Ge4 Si3 Sn1 (R3m, #160), neutral Ge monovacancy (site 4 of 4), 32 atoms per supercell / GGA-PBE / density of states within about 0.4 eV of the Fermi level: 0.188 states/eV per atom
Mo3 Se1 Te5, nanosheet / SCAN (remark: doubtful) / ionization energy: 5.16 eV
GeCrTe3 (R-3), sheet, 1 layer / r2SCAN+rVV10 / electron affinity: 4.54 eV
1T-HfSe2, nanosheet, 1-layer / PBE+D3(BJ) / electron affinity: 4.96 eV
MgAl2N2 (R-3m), (11-20) surface, 6.1 Å film / GGA-PBE / ionization energy: 3.96 eV
(110)-oriented Hf1 O4 Zr1 surface (I4_1/a, #88), t_film = 7.2 Å / WC / theoretical smallest direct gap: 3.631 eV
rock-salt LiCl (Fm-3m) / GGA-PBEsol / theoretical band gap: 6.33 eV; vs experimental value: band gap = 9.4 eV
(010)-oriented Ge2 Se3 Sn1 surface (Cm, #8), t_film = 4.0 Å / GGA-PBEsol / ionization energy: 4.91 eV
Hf3Ge2 (P4/mbm), (100) surface, 7.1 Å film / GGA-PBEsol / surface energy: 2.38 J/m2
Ag2 Ga1 Li1 (Fm-3m, #225) / vdW-DF / density of states within about 0.4 eV of the Fermi level: 0.267 states/eV per atom
(100)-oriented Nb1 Si4 W1 surface (Cmmm, #65), t_film = 9.1 Å / GGA-PBEsol / surface energy: 2.40 J/m2
rock-salt NbC (Fm-3m), Mo substituting for Nb, 1 in 16 / r²SCAN / density of states within about 0.4 eV of the Fermi level: 0.361 states/eV per atom
Sb2 Se1 Te2 (R3m, #160), nanosheet, 1-layer / r2SCAN+D3(BJ) / theoretical smallest direct gap: 1.011 eV; vs experimental value: bulk Sb2 Se1 Te2 (alloy, R-3m): band gap = 0.42 eV (98 K, FTIR)
B6 C3 S1 Se2, nanosheet / PBE0@PBE (remark: doubtful) / ionization energy: 5.35 eV
Pt1 S1 Se1 (P3m1, #156) / PBE+D3(BJ) / lattice constant a: 3.637 Å / lattice constant c: 10.33 Å
Pd1 S6 Ta2 (C2/m, #12), neutral Pd-on-S antisite defect (site 3 of 3), 27-atom host supercell, chemical potentials taken from the elemental phases / rev-vdW-DF2 / formation energy: 1.85 eV